Simulation summary

cubic Mo-W compound MoW3 [Fm-3m] / DFT-PBEsol / mean atomic volume: 15.6 Å^3/atom
tetragonal Rh-Ni-Al compound RhNiAl2 [P4/mmm] / DFT-PBE / mean atomic volume: 12.9 Å^3/atom
graphite (C) [P63/mmc] / GFN1-xTB (tight binding) / mean atomic volume: 8.6 Å^3/atom [measured: volume = 8.82 Å³/atom (diffraction)]
GaAlP2 [P3m1], +1% biaxial strain in the (0001) plane / PBEsol+D3 / mean atomic volume: 20.6 Å^3/atom
B2 AlNi [Pm-3m] / DFT-PBE / mean atomic volume: 12.1 Å^3/atom [measured: volume = 11.96 Å³/atom (diffraction)]
titanium nitride (TiN), +2.4% [111] uniaxial strain / DFT-PBEsol / mean atomic volume: 9.4 Å^3/atom [measured: unstrained TiN (Fm-3m): volume = 9.51 Å³/atom (diffraction)]
C15 PbAu2 / SevenNet-0 (machine-learned potential) / mean atomic volume: 22.3 Å^3/atom [measured: volume = 20.75 Å³/atom (diffraction)]
W, -1% (001) biaxial strain / DFT-r2SCAN / mean atomic volume: 15.7 Å^3/atom [measured: unstrained W (Im-3m): volume = 15.85 Å³/atom (diffraction)]